Calculated properties

With HSE06@PBE, we obtain for δ-gallium selenide (No. 186) a computed lowest direct band-gap energy E_dir of 1.538 eV. As measured, GaSe (P63mc) has a band gap of 2.3 eV (film, 3 layers, 77 K, scanning tunnelling spectroscopy).
With PBEsol, we obtain for a (110)-oriented body-centered cubic niobium surface (film 4.7 angstroms in thickness) a DOS within ~0.2 eV of E_F of 1.419 states/eV per atom.
With HSE06@PBE, we obtain for boron nitride (No. 187) a computed band gap of 5.7 eV. Experiment gives it an optical gap of 6.04 eV (deep-UV cryogenic micro-photoluminescence of the exciton).
Calculations on a neutral cadmium-on-tellurium antisite defect (Cd_Te) (next to 4 Cd) in cadmium manganese telluride Cd4MnTe5 (No. 82) (supercell size: 30 atoms) with PBEsol (remark: doubtful: the moment doesn't fit the electron count, so bands are partly filled on this k-mesh) yield a net μ_spin per cell of 13.25 Bohr magnetons and a maximum spin magnetic moment on a single atom of 4.087 Bohr magnetons.